cubic diamond (C), (111)-oriented surface, 10.3 Å film, hydrogen-capped; MACE-MPA-0+D3(BJ) (machine-learned potential); γ (relative to bulk and molecular H₂): -1.628 J/m²
orthorhombic CoNi₂Si₆ in Immm, No. 71, Fe atom occupying a Co lattice site (Fe_Co), 1 in 4; PBEsol; electronic density of states near the Fermi level (within about 0.4 eV): 0.176 states/eV per atom
D011 NiAl₃(010) surface, 7.4 Å film; PBE; surface energy σ: 1.6 J/m²
orthorhombic Na₄SeSO₈ in F222, No. 22; LDA; ΔE_mix vs. Fddd Na₂SO₄ and Fddd Na₂SeO₄: 3.524 meV atom⁻¹
tetragonal SrPd₂As₂(100) surface in I4/mmm, No. 139, 4.4 Å film; PBE; workfunction: 3.9 eV
ZnCr2O4 in I41/amd, neutral O vacancy, 28-atom cell, from the pure elements; r²SCAN; formation energy: 5.3 eV
Ga₆Te₃Se₂S, freestanding sheet; HSE03 (remark: doubtful); E_vac − E_CBM: 4.2 eV
orthorhombic In₃GaP₂Sb₂ in Fmm2, No. 42; PBE (remark: doubtful: it includes the strain energy of another functional's geometry); ΔE_mix vs. P4̄m2 In₂PSb and P4̄m2 Ga₂PSb: 5.91 meV atom⁻¹
monoclinic Sc₃AlN₄ in C2/m, No. 12; PBE; a-axis length: 10.34 Å; unit-cell parameter b: 3.123 Å; unit-cell parameter c: 5.434 Å
paraelectric LiNbO₃; PBE; theoretical Eg: 2.5 eV; vs measured: LiNbO3 (R3c): optical gap 3.72 eV (single crystal, nominally pure, congruent composition (Li-deficient), optical transmission edge)
trigonal TaMoS₃Se in P3m1, No. 156, Re atom occupying a Mo lattice site (Re_Mo), 1 in 4; PBE+D3(BJ); electronic density of states near the Fermi level (within about 0.4 eV): 0.451 states/eV per atom
monoclinic Bi₂Sb₂Se₃Te₃ in C2/m, No. 12, freestanding sheet, 1 layer; r2SCAN+D4; E_vac − E_CBM: 4.5 eV
4Hb-TaSe₂ in P6₃/mmc, No. 194, freestanding sheet, 1 layer; LDA; cleaving energy: 0.5 J/m²
monoclinic YSc₂AlN₄ in P2/m, No. 10, Zr atom occupying an Y lattice site (Zr_Y), 1 in 4; r2SCAN+rVV10 (remark: doubtful: it includes the strain energy of another functional's geometry); ΔE_sub: -0.9 eV
tetragonal GeTiO₄(100) surface in P4̄2₁m, No. 113, 6.8 Å film; r²SCAN; IP: 8.4 eV
WSSe in P-3m1, neutral Se vacancy, 24-atom cell, from the pure elements; PBE+D3(BJ); formation energy: 2.9 eV
VPO5 in C2/m; MS2 (remark: doubtful: it includes the strain energy of another functional's geometry); enthalpy of formation: -2.3 eV per atom; vs measured: VPO5 (phase not stated): formation enthalpy -1658.5 kJ/mol (298 K)
orthorhombic Al₃InP₂Sb₂ in Fmm2, No. 42; PET-MAD-S 1.6 (machine-learned potential); average volume per atom: 26 Å^3/atom
rhombohedral NiHgAl₄(112̄0) surface in R3̄m, No. 166, 8.3 Å film; PBEsol; average nearest-neighbour interatomic distance: 2.417 Å; vertical distance between the film's topmost and bottommost nuclei: 6.628 Å; shortest interatomic distance d_min: 2.347 Å
trigonal Ga₂AlPSb₂ in P3m1, No. 156, neutral Al monovacancy (V_Al), 24-atom cell; r²SCAN; mean radial shift ⟨Δr⟩ of the defect's first neighbours (negative if inward): -0.259 Å; largest host-atom relaxation distance: 0.300 Å
triclinic Mg₃ZnCd₆In₆ in P1, No. 1; PET-OMat-S (machine-learned potential); average volume per atom: 24 Å^3/atom
monoclinic Li₃Co₂VO₆ in C2/m, No. 12, neutral Li monovacancy (v_Li) (site 1 of 2), 24-atom cell; PBEsol; total magnetic moment per cell: 3 Bohr magnetons; largest local spin magnetic moment μ_spin: 1.307 Bohr magnetons
cristobalite-type GeO₂ in P4₁2₁2, No. 92; r²SCAN; average volume per atom: 15 Å^3/atom; vs measured: GeO2 (P42/mnm): volume 9.26 Å³/atom (diffraction)
rutile IrO₂(001) surface, 6.3 Å film; PBEsol; average nearest-neighbour interatomic distance: 1.898 Å; vertical distance between the film's topmost and bottommost nuclei: 4.791 Å; shortest interatomic distance d_min: 1.875 Å